DFT results

When SrZnO₂ (space group R3̄m, #166) is calculated with HSE06, the calculated band gap is 3.80 eV. In experiments on SrZnO2 (Pnma), the band gap is 3.95 eV (nanostructure, optical absorption edge).
When Sc₃O (space group P6₃/mcm, #193) is calculated with HSE06, the calculated band gap is 0.00 eV.
We ran HSE06+D3(BJ) on Nb2CSTe (space group P3m1) and found that its calculated band gap is 0.00 eV.
We ran TM on Pd₄CuAgSn₂ (space group P4/nmm, #129) (at 16 gigapascals) and found that its calculated band gap is 0.00 eV.
We ran HSE06 on scheelite-type BaWO₄ (space group I4₁/a, #88) (sheared by +4.5% between the [001] and [110] axes) and found that its calculated band gap is 6.33 eV.
When ordered BaAl₀.₅Ga₀.₅SnH (space group P3m1, #156) (+2.25% axial strain along [0001] at fixed cross-section) is calculated with HSE06, the calculated band gap is 0.98 eV.
When Ta₂S₅ (space group C2/c, #15) is calculated with r2SCAN, the calculated band gap is 0.66 eV.
We ran PBEsol on Zn₂InBi₂ (space group I4/mmm, #139) and found that its calculated band gap is 0.00 eV.